Calculated properties

compound; symmetry; case; method; remark; result; experiment
Co2NiAl3; P4/mmm; -; BLYP; -; theoretical electronic band gap 0.00 eV; -
orthorhombic SrCuO₂; -; at a pressure of 7.5 GPa; optB88-vdW; -; average volume per atom 13.7 Å3/atom; -
calcium gallium sulfide (CaGa₂S₄); Cccm; -; DD-RSH-CAM; -; theoretical electronic band gap 4.51 eV; CaGa2S4 (orthorhombic, Fddd): band gap 4.2 eV
LuHAt₂; P6₃/mmc; at a pressure of 2 GPa; LDA (VWN); -; theoretical electronic band gap 2.07 eV; -
zinc telluride (ZnTe); P6₄22; strained +2.25% in shear between [0001] and [11̄00]; PET-OMAD-S (machine-learned potential); -; "energy relative to the unstrained structure 1.218 meV per atom; shear stress τ 0.683 GPa"; -
beryllium oxide (BeO); I4/m; -; DD-RSH-CAM; -; theoretical electronic band gap 10.81 eV; BeO (wurtzite, P63mc): band gap 10.6 eV
calcium silver arsenide (Ca₂AgAs); Fm3̄m; -; r²SCAN; -; average volume per atom 24.0 Å3/atom; -
In2Ga3P4Sb; R3m; +0.8% biaxial strain in the (0001) plane; SOGGA; without LO-TO splitting; highest Γ-point phonon frequency 361 1/cm; -
lithium tin oxide (Li₂SnO₃); Cmmm; uniaxial strain ∥ [100]: +2.4%; HSE; -; "maximum first-shell bond length around oxygen 2.126 Å; average transverse strain -0.690 %"; -
ordered Cd₀.₂Zn₀.₈Se₀.₄Te₀.₆; R3m; -; GGA-PBEsol; -; enthalpy of formation -0.46 eV per atom; -
BaSrPb4As4; P2/m; -; optB88-vdW; -; average volume per atom 33.3 Å3/atom; -
Pb₃ZnSTe₃; R3m; at the lattice parameters of Hg₃ZnSTe₃; mBEEF; -; D(E) averaged from about 0.2 eV below to about 0.2 eV above E_F 0.134 states/eV per atom; -
hafnium gallium silicide (Hf₂GaSi₃); R3̄m; -; PET-OMAD-S (machine-learned potential); -; lowest zone-centre optic mode frequency (negative when imaginary) -35.69 1/cm; -
lithium niobium oxide (Li₃NbO₄); I4̄2m; -; GAM; -; enthalpy of formation -2.15 eV per atom; -
ScF3; Pm-3m; -; HSE; -; theoretical electronic band gap 8.78 eV; -
zirconium oxide (Zr₂O); Pnnm; -; HSE; -; average volume per atom 15.7 Å3/atom; -
Y2IrSi; Amm2; -; HSE; -; "D(E) averaged from about 0.2 eV below to about 0.2 eV above E_F 0.486 states/eV per atom; average electron speed at the Fermi level 3.843 10⁵ m/s"; -
In7N2P5; R3m; -; GGA-PBEsol; -; enthalpy of formation -0.02 eV per atom; -
Tl3CO3F; P63/m; -; GGA-PBEsol; -; average volume per atom 18.0 Å3/atom; Tl3CO3F (P21/m): volume 18.27 Å³/atom (diffraction)
CsRb2KS2; P-4m2; +3.6% uniaxial strain along [100]; GGA-PBEsol; -; average volume per atom 38.3 Å3/atom; -
silver mercury lead telluride (Ag₂HgPbTe₄); I4̄2m; -; N12; -; average volume per atom 34.4 Å3/atom; -
ordered In₀.₇₅Ga₀.₂₅As₀.₂₅Sb₀.₇₅; R3m; at the lattice parameters of In₃GaPSb₃; r²SCAN; -; "average nearest-neighbor distance 2.680 Å; average distance from the As site to its 4 nearest neighbors 2.673 Å"; -
HfSiC₂; P6₃mc; at a pressure of 7.5 GPa; MS2; -; theoretical min. direct gap 1.190 eV; -
Y₂OS₂; Ibam; -; LDA; -; average volume per atom 18.2 Å3/atom; Y2OS2 (P21/c): volume 19.20 Å³/atom (293 K, diffraction)
HfW intermetallic; Fd3̄m; -; HSE; without LO-TO splitting; highest Γ-point phonon frequency 165 1/cm; -
Ti₂TaW₃ intermetallic; P3m1; -; HSE; -; theoretical electronic band gap 0.00 eV; -
gold aluminum silicide (AuAl₄Si); P4/mmm; -; SCAN+rVV10; -; D(E) averaged from about 0.2 eV below to about 0.2 eV above E_F 0.239 states/eV per atom; -
cesium potassium iridium hydride (Cs₂KIrH₆); Fm3̄m; -; r2SCAN+rVV10; -; effective mass of electrons 0.84 m0; -
TiPt₂ intermetallic; Immm; -; GGA-PBEsol; -; "v_t (polycrystal) 2.403 km/s; Debye temperature from elastic constants 325.6 K"; -
rhombohedral Sb2Te3; R-3m; -1.6% uniaxial strain along [1-100]; MACE-MPA-0+D3(BJ) (machine-learned potential); -; average volume per atom 31.4 Å3/atom; unstrained Sb2Te3 (R-3m): volume 31.24 Å³/atom (diffraction)
calcium vanadium zinc fluoride (CaVZnF₆); P312; biaxially strained by +3.6% in the (0001) plane, cell otherwise fixed; r²SCAN; without LO-TO splitting; highest Γ-point phonon frequency 407 1/cm; -
V₃Ru intermetallic; Fm3̄m; -; LAK; -; "D(E) averaged from about 0.2 eV below to about 0.2 eV above E_F 0.603 states/eV per atom; average electron speed at the Fermi level 4.410 10⁵ m/s"; -